Q: What does HSE06+D3(BJ) give for neutral sulfur on the selenium site (S_Se) (site 1 of 4) in trigonal ZrSSe [P3m1] (cell size N_atoms = 36)?
A: The computed largest spacing between adjacent energy levels near the Fermi level is 0.952 eV and the computed E_LUMO − E_HOMO is 0.952 eV.
Measurements on undoped ZrSSe (alloy, P-3m1) find a band gap of 1.32 eV (optical absorption).

Task: estimate the HSE06 result for germanium replacing oxygen (Ge_O) (site 3 of 8) in monoclinic Cu2Nb8O21 [C2/m] (1 in every 21 substituted).
Answer: computed largest spacing between adjacent energy levels near the Fermi level 1.290 eV and computed E_LUMO − E_HOMO 1.290 eV
As measured, undoped Cu2Nb8O21 (C2/m) has a band gap of 1.65 eV (powder, UV-vis diffuse reflectance).

Q: What does PBE0-1/3 give for neutral tellurium on the selenium site (Te_Se) (site 2 of 3) in monoclinic Zn5SSe3Te [Cm] (cell size N_atoms = 30)?
A: The computed largest spacing between adjacent energy levels near the Fermi level is 2.679 eV and the computed E_LUMO − E_HOMO is 2.679 eV.

Task: estimate the LDA result for Cu substituting for Zn in BeZnS2 [Pna21] (1 in 8) (remark: doubtful: the moment doesn't fit the electron count, so bands are partly filled on this k-mesh).
Answer: computed largest spacing between adjacent energy levels near the Fermi level 3.010 eV and computed E_LUMO − E_HOMO 0.000 eV

Q: What does HISS+SOC give for BiIn3Sb2Te9 [P1]?
A: The computed largest spacing between adjacent energy levels near the Fermi level is 0.380 eV and the computed E_LUMO − E_HOMO is 0.380 eV.

Task: estimate the HISS result for tetragonal InGa2P3 [P-4m2].
Answer: computed largest spacing between adjacent energy levels near the Fermi level 2.336 eV and computed E_LUMO − E_HOMO 2.336 eV

Q: What does r2SCANh give for monoclinic TiC2O6 [P21/c] (remark: doubtful: it relaxed to a cell whose proportions differ from the given one's by over 8%)?
A: The computed largest spacing between adjacent energy levels near the Fermi level is 3.224 eV and the computed E_LUMO − E_HOMO is 3.224 eV.

Task: estimate the HSE06 result for As substituting for P in CaSnP2O8 [C2/m] (1 in 6).
Answer: computed largest spacing between adjacent energy levels near the Fermi level 5.285 eV and computed E_LUMO − E_HOMO 5.285 eV